Calculated properties

crystal; symmetry; system; functional; remark; result; expt.
ScGeAsO6; P312; -; r2SCAN+rVV10; -; "electrons' distance to the next band at their edge 0.53 eV; holes' least distance to the next band, among the states near their edge 0.00 eV; hole mass in the lightest direction 1.36 mₑ; hole mass in the heaviest direction 6.35 mₑ; distance from the holes' edge to the other spin's 0.00 eV; holes' distance to the next band at their edge 0.34 eV"; -
Fe-Cd compound Fe3Cd; No. 132; -; DFT (r2SCAN); -; "shear modulus 35 GPa; Young's modulus 96 GPa"; -
osmium beryllium silicide OsBeSi; No. 107; (110) facet; DFT (r2SCAN); -; surface energy 2.3 J/m²; -
scandium ruthenium carbide Sc3RuC4; No. 71; (001) facet; DFT (r2SCAN); -; work function 2.2 eV; -
Cu3Au-type Pt3Mn(221) surface; -; -; DFT (r2SCAN); -; work function 4.9 eV; -
HfTiMoO7; P21/m; (001) surface; r2SCAN+rVV10; the crystal distorts in a learned potential; "semilocal ionisation energy 8.64 eV; semilocal electron affinity 6.13 eV"; -
nickel titanium oxide NiTi11O24; No. 71; -; r2SCAN+U; -; calculated band gap 0.4 eV; -
sodium scandium telluride NaScTe2; No. 166; -; r2SCAN+rVV10; -; volume 28 Å³ per atom; -
Pd8Zr27N24; R32; -; DFT (r2SCAN); -; formation energy -1.7 eV per atom; -
Na-Ru-Ga-Al compound NaRu4Ga2Al3; No. 123; -; r2SCAN+rVV10; -; formation energy -0.5 eV per atom; -
SnSbSe2S2; P-3m1; -; r2SCAN+rVV10; -; "density 5.02 g/cm³; energy above competing phases 52 meV/atom; cohesive energy 3.30 eV/atom; states at Fermi level 0.30 per eV per atom"; -
scandium titanium nitride ScTi5N3; No. 12; (001) facet; DFT-PBEsol; -; work function 3.4 eV; -
rubidium tungsten oxide Rb4W4O13; No. 123; -; DFT (r2SCAN); -; volume 14 Å³ per atom; -
NaKGe2O3; No. 155; -; DFT (r2SCAN); -; bulk modulus 38 GPa; -
W-Ni-Pd compound W3Ni4Pd4; No. 71; -; DFT (r2SCAN); -; magnetic moment 0.0 μB per atom; -
Ag2MgO4; I41/amd; -; DFT (r2SCAN); -; "density 5.38 g/cm³; energy above competing phases 144 meV/atom; cohesive energy 3.49 eV/atom"; -
magnesium chromium nitride MgCrN2; No. 15; -; DFT (r2SCAN); -; formation energy -0.8 eV per atom; -
Sr3MgCdSb2Te2; P3m1; (01-12) surface; r2SCAN+rVV10; -; surface energy 0.6 J/m²; -
CuAu-ordered AgInSe2; P-4m2; -; r2SCAN+rVV10, harmonic; -; "lowest optical phonon at Γ (negative if imaginary) by r2SCAN 27 cm⁻¹; highest phonon at Γ without the LO shift by r2SCAN 212 cm⁻¹; lowest phonon among the waves that double the cell (negative if imaginary) by r2SCAN -11 cm⁻¹; most imaginary phonon (negative, or 0 if there is none) by r2SCAN -11 cm⁻¹; top of the phonon spectrum by r2SCAN 231 cm⁻¹"; AgInSe2 (I-42d): highest zone-centre phonon = 219 cm⁻¹ (single crystal, polarised far-infrared reflectivity at room temperature)
magnesium scandium hafnium telluride MgSc2HfTe6; No. 12; -; a fit to the RPA's screening (on r2SCAN's bands); -; inverse range of the screening 1.20 Å⁻¹; -
sodium hafnium nitride NaHf2N3; No. 194; -; DFT (r2SCAN); -; "density 8.97 g/cm³; energy above competing phases 93 meV/atom; cohesive energy 6.27 eV/atom"; -
Bi4Ge5HO17B; No. 1; -; r2SCANh; -; formation energy -1.6 eV per atom; -
BiOS(107) surface; No. 139; -; r2SCAN+rVV10; may be polar; surface energy 0.7 J/m²; -
lead zinc telluride PbZn31Te32; No. 115; (100) facet; r2SCAN+rVV10; -; surface energy 0.4 J/m²; -